Crystal	Space group	Case	Functional	Atomic volume [Å³/atom]	lab value
monoclinic Rb6ScAlO6	Cm, #8	-	LDA	18.9	-
monoclinic AuCu3Sn4	C2/m, #12	-	PET-OMat-S (machine-learned potential)	20.6	-
MgCu2-type ScAl2	-	-	PBEsol	17.8	-
Zn3PAs	Cmme	-	AM05	19.1	-
tetragonal BaAg2GeS4	I-42m, #121	+1% biaxial strain in the (001) plane	PBEsol	23.0	unstrained BaAg2GeS4 (I-42m): volume 23.36 Å³/atom (diffraction)
tetragonal Th3Si2	P4/mbm, #127	-1% biaxial strain in the (100) plane	r2SCAN	25.4	unstrained Th3Si2 (P4/mbm): volume 25.50 Å³/atom (diffraction)
In2SbAs	R3m	-	PET-OMAD-S (machine-learned potential)	31.4	-
tetragonal SrFeO2	P4/mmm, #123	+0.8% biaxial strain in the (001) plane	PBEsol	12.9	unstrained SrFeO2 (P4/mmm): volume 13.84 Å³/atom (diffraction)
tetragonal In2GaAlP4	I-4, #82	-	PBEsol	22.6	-
hexagonal tantalum monophosphide	P-6m2, #187	-	r2SCAN	15.8	-
trigonal In3GaSe4	P3m1, #156	+1% uniaxial strain along [1-100]	MACE-MPA-0+D3(BJ) (machine-learned potential)	29.1	-
hexagonal close-packed nickel	-	-	r2SCAN	10.6	Ni (Fm-3m): volume 10.94 Å³/atom (diffraction)